First-principles data

Task: estimate the PBE+D3(BJ) result for NaBiS2 (space group P4/mmm).
Answer: volume 22.3 Å³ per atom

Q: What does PET-OMat-S (machine-learned potential) give for wurtzite H4NF (+1% biaxial strain in the (0001) plane, other dimensions held)?
A: The energy relative to the unstrained cell is 0.401 meV/atom and the mean in-plane stress, positive in tension is 0.619 GPa.

Task: estimate the GGA-PBEsol result for C14 HfAl2 (space group P63/mmc) (+3% biaxial strain in the (0001) plane).
Answer: volume 17.7 Å³ per atom

Task: estimate the GGA-PBE result for ZrTaNb2N4 (space group Pmm2) (+2.4% biaxial strain in the (001) plane).
Answer: theoretical band gap 0.00 eV

Q: What does GGA-PBEsol give for a 2D form of ordered WTe0.75S1.25 (+0.75% biaxial strain in its plane)?
A: The density of states within about 0.2 eV of the Fermi level is 0.218 states/eV per atom, the energy relative to the unstrained cell is 1.294 meV/atom and the mean in-plane stress, positive in tension is 1.055 N/m.

Task: estimate the rVV10 result for Ge2InGaTe5 (space group P3m1) (at 2 GPa).
Answer: volume 28.3 Å³ per atom

Q: What does r2SCAN+D4 give for Ga2BP3 (space group Imm2) (+3% biaxial strain in the (001) plane)?
A: The static permittivity is 11.3.

Q: What does GGA-PBE give for ordered AlAs0.75Sb0.25 (space group R3m)?
A: The hole mass (harmonic mean over directions) is 0.246 m_e.

Experimentally, unstrained BN (hexagonal, P63/mmc) has a band gap of 6.4 eV (approximate).
Q: What does GW (G0W0 from PBE) give for boron nitride (BN) (space group Fmm2) (+2.4% uniaxial strain along [100])?
A: The theoretical band gap is 5.02 eV.

Task: estimate the GGA-PBEsol result for CuCoNi2 (space group R-3m).
Answer: Drude plasma energy (along c) 5.830 eV, resistivity times mean free path, ρλ (mean over directions) 5.809 10⁻¹⁶ Ω m², resistivity times mean free path, ρλ (in the basal plane) 5.029 10⁻¹⁶ Ω m² and resistivity times mean free path, ρλ (along c) 8.421 10⁻¹⁶ Ω m²

Task: estimate the DFT-LDA result for In2GaAlO6 (space group P-6m2) (at 8 GPa) (remark: without LO-TO splitting).
Answer: top optical phonon 781 cm⁻¹

Task: estimate the Stillinger-Weber (force field) result for CdHgZn2Te4 (space group Cm).
Answer: lowest optical phonon at the zone centre (negative if imaginary) 47.72 cm⁻¹

Task: estimate the optB86b-vdW result for Ti2RhCu (space group P4/mmm).
Answer: density of states within about 0.2 eV of the Fermi level 1.181 states/eV per atom and mean Fermi velocity 2.022 10⁵ m/s

In the lab, Ni3Pt (Pm-3m) shows a saturation moment per atom of 0.38 μB (Cu3Au type (L1_2), ordered, annealed, ordered; extrapolated to 0 K).
Q: What does r²SCAN give for L12 Ni3Pt (space group Pm-3m)?
A: The net moment is 0.68 μB per atom.

Task: estimate the r²SCAN result for InBP2 (space group P-4m2) (remark: doubtful: it includes the strain energy of another functional's geometry).
Answer: energy of formation -0.03 eV per atom

Measurements on GeO2 (P42/mnm) find a formation enthalpy of -2 eV/atom (α, tetragonal).
Task: estimate the GGA-PBE result for rutile germanium(IV) oxide.
Answer: energy of formation -1.61 eV per atom

Q: What does PET-MAD-S 1.6+D3(BJ) (machine-learned potential) give for ordered Mg0.5Hg0.5S (space group P-4m2)?
A: The energy of formation is -0.99 eV per atom.

Task: estimate the r²SCAN result for Ge2ZrNbO6 (space group Amm2).
Answer: density of states within about 0.2 eV of the Fermi level 0.346 states/eV per atom

Task: estimate the DFT-LDA result for Ga5AlSb6 (space group P3m1).
Answer: theoretical band gap 0.00 eV

Experiment gives unstrained SnSe0.75S0.25 (alloy, Pnma) a band gap of 0.94 eV (300 K).
Task: estimate the optB88-vdW result for ordered SnSe0.75S0.25 (space group Pm-3m) (on the lattice of Pb4Se3S).
Answer: theoretical band gap 0.00 eV

Q: What does GFN1-xTB (tight binding) give for ordered Ga0.75Al0.25P (space group Amm2) (-2% biaxial strain in the (001) plane)?
A: The energy relative to the unstrained cell is 6.161 meV/atom and the mean in-plane stress, positive in tension is -2.283 GPa.

As measured, unstrained SnSe (Fm-3m) has a volume of 27.27 Å³/atom (diffraction).
Q: What does rev-vdW-DF2 give for rock-salt SnSe (space group Fm-3m) (+0.75% biaxial strain in the (001) plane)?
A: The volume is 27.7 Å³ per atom.

Task: estimate the GGA-PBEsol result for ordered CdS0.5Se0.5 (space group R3m) (-1% biaxial strain in the (0001) plane) (remark: without LO-TO splitting).
Answer: top optical phonon 267 cm⁻¹

Q: What does LDA (VWN) give for cubic potassium tin triiodide (at 6 GPa)?
A: The theoretical band gap is 0.00 eV.